DFT results

SnGeI4 (#13) | a calculation of effective masses (r²SCAN on HSE06+D3's structure, without spin-orbit coupling) | effective hole mass m_h* along the direction of smallest mass 0.54 m₀ | maximum eigenvalue of the hole effective-mass tensor 1.51 m₀ | VB1–VB2 splitting at the VBM 0.35 eV | smallest splitting between the lowest and next conduction bands near the conduction band minimum 0.42 eV | smallest energy separation to the next band among states near the valence band maximum 0.07 eV | energy separation between the CBM and the opposite-spin conduction band edge 0.00 eV
RbCd2Bi2 (#139) | r²SCAN+rVV10 | spectral width of the transparent region above the lowest plasmon frequency 0.56 eV | width of the energy window where the principal components of Re ε differ in sign 0.00 eV | CIELAB chroma C*_ab 7 | perceptual lightness L* 69 | a* -3 | yellowness (b*) -6
Cs2SnI6 double perovskite, element: Cs | r²SCAN+rVV10, harmonic | RMS displacement of Cs along one axis at 298 K (r2SCAN+rVV10) 0.197 angstrom
BaTi2O5 (#12) | r²SCAN+rVV10 | lowest optical phonon frequency at Γ -223 cm^-1 | highest phonon frequency at Γ with the non-analytical term correction 892 cm^-1
La4Ac2B2N7 (C2/m), wavelength: 633, thickness: 10 | r²SCAN+rVV10 | yellowness (b*) -3 | CIELAB chroma C*_ab 3 | solar absorption efficiency of a flat surface 73 % | visible light transmittance of a film 10 nm thick 65 % | width of the energy window where the principal components of Re ε differ in sign 0.38 eV | difference in %R between polarizations (λ = 633 nm) 4 points
Ti2Nb8Cu (I4/mmm) | r2SCAN | magnetization M 0.0 μB per atom
InTeI (#58) | HSE06+D3 | V/N 36 A^3/atom; vs experiment: InTeI (P21/c): volume = 38.96 Å³/atom (diffraction)
Ca2PdBN2 (P4/mmm) | r2SCAN | magnetization M 0.0 μB per atom
Ta2W (#139) | r2SCAN | solar absorption efficiency of a flat surface 37 % | negative of the ratio of the real to the imaginary part of the permittivity at 633 nm 0.00 | reflectance at 633 nm 52 % | T_vis (10 nm film) 24 %
L12 TaRh3 | LDA | V/N 14 A^3/atom; vs experiment: volume = 14.38 Å³/atom (diffraction)
Rb2Mg2W3O12 (#198) | r2SCAN | ΔH_f -2.5 eV/atom
Sn6SiO8 (#216) | r2SCAN | magnetization M 0.0 μB per atom
YCCl (#14) | r²SCAN+rVV10 | magnetization M 0.0 μB per atom
NaGeI3 (#36) | r²SCAN+rVV10 | magnetization M 0.0 μB per atom
Pt4Al5Si3 (P-43m) | r²SCAN, from the optical spectrum | Drude plasma frequency 5.61 eV
Pd3Hg (I4/mmm) | r2SCAN | theoretical density 13.39 g/cc | energy above the convex hull of competing phases -20 meV per atom | cohesive energy 3.36 eV/atom | density of states at the Fermi level 0.56 per eV per atom